- Ag3WO3F3 [R3]: r2SCAN static relative permittivity 16.0
- hexagonal Sr3V2O3S4 [P63, no. 173]: r2SCAN+U and HSE06 static relative permittivity 13.4
- stillwellite-type BaBAsO5: r2SCAN static relative permittivity 8.6
- monoclinic LiCrP2O7 [P21, no. 4]: r2SCAN+U and HSE06 static relative permittivity 6.2
- monoclinic Sb2OSe2 [C2/m, no. 12]: r2SCAN and r2SCAN+rVV10 static relative permittivity 61.2
- hexagonal Cs3Ga2F9 [P63/mmc, no. 194]: r2SCAN static relative permittivity 6.5
- CsBrF4 [Immm]: r2SCAN static relative permittivity 6.7
- rhombohedral YNb3(PO4)6 [R3, no. 146]: r2SCAN static relative permittivity 10.9
- BaAu2O2 [I41/amd]: r2SCAN static relative permittivity 18.8
- barium tetragermanate-type BaSi4O9 [P321, no. 150]: r2SCAN static relative permittivity 8.6
- orthorhombic RbBe2B2O4(BO3) [Pmn21, no. 31]: r2SCAN static relative permittivity 5.3
- wilhelmkleinite (ZnFe2(AsO4)2(OH)2): r2SCAN+U and HSE06 static relative permittivity 10.2
- SeS [P1]: r2SCAN and r2SCAN+rVV10 static relative permittivity 7.8
- tetragonal Sr2PtN2 [I4/mmm, no. 139]: r2SCAN and HSE06 static relative permittivity 17.0
- monoclinic Sn3O4 [P21/c, no. 14]: r2SCAN and r2SCAN+rVV10 static relative permittivity 11.3
- Bi2CuO4 [I4cm]: r2SCAN and HSE06 static relative permittivity 12.3; vs observed: Bi2CuO4 (P4/ncc): static permittivity = 30 (single crystal, along c, parallel-plate capacitance)
- trigonal InMoO4 [P-3m1, no. 164]: r2SCAN+U static relative permittivity 19.0
- monoclinic Sn3GeO5 [P21, no. 4]: r2SCAN static relative permittivity 26.4
- orthorhombic CaGe2O5: r2SCAN static relative permittivity 10.1; vs observed: CaGe2O5 (phase not stated): static permittivity = 10.9 (ceramic, at 10 GHz)
- MgSiAsP [Cc]: r2SCAN static relative permittivity 10.5
- triclinic CdGe2O5 [P-1, no. 2]: r2SCAN static relative permittivity 12.9
- hexagonal ordered Ba0.25Sr0.75MnO3 [P-6m2, no. 187]: r2SCAN+U and HSE06 static relative permittivity 28.8
- zircon-type DyVO4: r2SCAN static relative permittivity 11.0
- tetragonal Li6FeCl8 [I4/mmm, no. 139]: r2SCAN+U and HSE06 static relative permittivity 10.7
- olivine-type Na2ZnCl4: r2SCAN static relative permittivity 4.7
- tetragonal Cs3TiF7 [P4/mbm, no. 127]: r2SCAN static relative permittivity 10.2
- BaDyFe2O5 [Pmma]: r2SCAN+U and HSE06 static relative permittivity 25.9
- hardystonite (Ca2ZnSi2O7): r2SCAN static relative permittivity 10.8; vs observed: static permittivity = 11 (polycrystal, microwave measurement)
- monoclinic CdBeSe2 [Cm, no. 8]: r2SCAN static relative permittivity 9.5
- orthorhombic CaAl2S4 [Cccm, no. 66]: r2SCAN static relative permittivity 9.8
- triclinic CuRuF6 [P-1, no. 2]: PBEsol+U static relative permittivity 6.3
- Ho2(C2O4)(HPO3)2·4H2O [P-1]: r2SCAN static relative permittivity 6.1